First-principles data

PBE gives NdIrAuSi3 (space group P-6m2) a theoretical density of 9.738 g/cc, an average nearest-neighbor distance of 2.657 Å, an a-axis length of 5.465 Å, a c-axis lattice parameter of 4.072 Å and an average distance from the Ir site to its 6 nearest neighbors of 2.544 Å.
PBEsol gives Y6InAlN8 (space group #111) a theoretical density of 4.960 g/cc, an average nearest-neighbor distance of 2.149 Å, an a-axis length of 5.106 Å, a c-axis lattice parameter of 10.11 Å and an average distance from the Y site to its 4 nearest neighbors of 2.245 Å.
r²SCAN+D3(BJ) gives AlBNSb (space group P-6m2) a theoretical density of 3.622 g/cc, an average nearest-neighbor distance of 1.991 Å, an a-axis length of 3.449 Å, a c-axis lattice parameter of 7.724 Å and an average distance from the Sb site to its 3 nearest neighbors of 1.991 Å.
PBE+D3(BJ) predicts that Sn2S2SeTe (space group #156) (ordered, space group P3m1, 20% unlike pairs) has a theoretical density of 5.588 g/cc, an average nearest-neighbor distance of 2.698 Å, an a-axis length of 3.797 Å and a c-axis lattice parameter of 24.19 Å.
PBEsol gives K2SbNbO6 (space group #225) a theoretical density of 5.126 g/cc, an average nearest-neighbor distance of 2.150 Å, an a-axis length of 7.958 Å and an average distance from the Sb site to its 6 nearest neighbors of 1.997 Å.
PBE gives rock-salt LiCl (space group Fm-3m) a theoretical density of 2.068 g/cc, an average nearest-neighbor distance of 2.572 Å, an a-axis length of 5.145 Å and an average distance from the Cl site to its 6 nearest neighbors of 2.572 Å. Experiment gives it a density of 2.068 g/cm³ (single crystal, 295 K) and a = 5.14 Å (cubic, 298 K, asymmetric X-ray film method).
PBEsol gives cubic perovskite BaZrO3 a theoretical density of 6.285 g/cc, an average nearest-neighbor distance of 2.264 Å, an a-axis length of 4.181 Å and an average distance from the Zr site to its 6 nearest neighbors of 2.090 Å. In the lab, it shows a density of 6.26 g/cm³ (cubic, theoretical density) and a = 4.191 Å (cubic perovskite, 298 K, X-ray diffraction).
PBEsol predicts that rocksalt SnS has a theoretical density of 5.319 g/cc, an average nearest-neighbor distance of 2.866 Å, an a-axis length of 5.731 Å and an average distance from the S site to its 6 nearest neighbors of 2.866 Å. In experiments on it, a = 5.8 Å (diffraction). In experiments on SnS (Pnma), the density is 5.08 g/cm³ (288 to 298 K).
r2SCAN predicts that ordered In0.5Ga0.5Te (space group #23) has a theoretical density of 5.890 g/cc, an average nearest-neighbor distance of 2.886 Å, an a-axis length of 6.990 Å, a unit-cell parameter b of 8.367 Å, a c-axis lattice parameter of 8.478 Å and an average distance from the Te site to its 2 nearest neighbors of 2.741 Å.
PBEsol predicts that Ca2Bi (space group #139) has a theoretical density of 4.984 g/cc, an average nearest-neighbor distance of 3.230 Å, an a-axis length of 4.785 Å, a c-axis lattice parameter of 16.83 Å and a mean first-shell distance ⟨R⟩ for the Ca site of 3.366 Å. In experiments on Ca2Bi (I4/mmm), a = 4.72, c = 16.54 Å (X-ray diffraction).
PBEsol predicts that ordered InSb0.25As0.75 (space group #215) (+3% (001) biaxial strain) has a theoretical density of 5.524 g/cc, an average nearest-neighbor distance of 2.687 Å, a minimum distance from As to its nearest neighbors of 2.671 Å, a maximum distance from As to its first-shell neighbors of 2.676 Å and an ε_zz (z normal to the (001) plane) of -3.503 %.
PBE gives Ru2Cu3Al3 (space group #187) a theoretical density of 6.731 g/cc, an average nearest-neighbor distance of 2.461 Å, an a-axis length of 4.181 Å, a c-axis lattice parameter of 7.721 Å and an average distance from the Ru site to its 11 nearest neighbors of 2.620 Å.
PBEsol predicts that In2AuSb3 (space group #8) (Cm configuration) has a theoretical density of 6.735 g/cc, an average nearest-neighbor distance of 2.720 Å, an a-axis length of 7.831 Å, a unit-cell parameter b of 13.48 Å, a c-axis lattice parameter of 7.876 Å and a β (conventional cell) of 110.0 degrees.
PBEsol predicts that cubic Sr2NiMoO6 (-2% (001) biaxial strain) has a theoretical density of 6.067 g/cc, an average nearest-neighbor distance of 2.066 Å, a minimum distance from Sr to its nearest neighbors of 2.708 Å, a maximum distance from Sr to its first-shell neighbors of 2.760 Å and an ε_zz (z normal to the (001) plane) of 1.766 %.
PBEsol gives InAlNSb (space group P3m1) a theoretical density of 5.394 g/cc, an average nearest-neighbor distance of 2.156 Å, an a-axis length of 3.878 Å, a c-axis lattice parameter of 6.560 Å and an average distance from the N site to its 4 nearest neighbors of 2.194 Å.
PBE predicts that Mg3ZnO4 (space group R-3m) has a theoretical density of 4.313 g/cc, an average nearest-neighbor distance of 2.127 Å, an a-axis length of 3.022 Å, a c-axis lattice parameter of 29.55 Å and a min. NN distance for Zn of 2.166 Å.
PBEsol predicts that half-Heusler IrMnSb (space group F-43m) (+2.4% uniaxial strain along [001]) has a theoretical density of 11.12 g/cc, an average nearest-neighbor distance of 2.616 Å, a minimum distance from Sb to its nearest neighbors of 2.616 Å, a maximum distance from Sb to its first-shell neighbors of 2.616 Å and an average lateral strain of -0.914 %.
PBEsol gives PdPtGeSi (space group #6) a theoretical density of 10.87 g/cc, an average nearest-neighbor distance of 2.459 Å, an a-axis length of 5.688 Å, a unit-cell parameter b of 3.568 Å, a c-axis lattice parameter of 6.056 Å and a β (conventional cell) of 90.03 degrees.
PBE predicts that CoPt2Si6 (space group #71) has a theoretical density of 7.518 g/cc, an average nearest-neighbor distance of 2.373 Å, an a-axis length of 3.949 Å, a unit-cell parameter b of 5.784 Å, a c-axis lattice parameter of 11.94 Å and an average distance from the Pt site to its 8 nearest neighbors of 2.512 Å.
PBEsol predicts that KTiSn2O6 (space group #38) has a theoretical density of 3.607 g/cc, an average nearest-neighbor distance of 2.004 Å, an a-axis length of 7.286 Å, a unit-cell parameter b of 5.833 Å, a c-axis lattice parameter of 9.108 Å and an average distance from the Sn site to its 6 nearest neighbors of 2.505 Å.
rev-vdW-DF2 gives As2O2Te (space group #160) a theoretical density of 6.022 g/cc, an average nearest-neighbor distance of 2.372 Å, an a-axis length of 3.494 Å, a c-axis lattice parameter of 24.21 Å and an average distance from the As site to its 3 nearest neighbors of 2.291 Å.
PBEsol predicts that Sn2HfTiO6 (space group #107) has a theoretical density of 7.083 g/cc, an average nearest-neighbor distance of 2.009 Å, an a-axis length of 5.580 Å, a c-axis lattice parameter of 8.429 Å and an average distance from the Sn site to its 8 nearest neighbors of 2.629 Å.
PBEsol predicts that In2AlP3 (space group #164) has a theoretical density of 5.129 g/cc, an average nearest-neighbor distance of 2.636 Å, an a-axis length of 3.774 Å, a c-axis lattice parameter of 18.35 Å and an average distance from the P site to its 6 nearest neighbors of 2.664 Å.
PBEsol gives LiZn2O3 (space group C2/c) a theoretical density of 5.643 g/cc, an average nearest-neighbor distance of 2.057 Å, an a-axis length of 5.132 Å, a unit-cell parameter b of 8.855 Å, a c-axis lattice parameter of 9.762 Å and a β (conventional cell) of 99.76 degrees.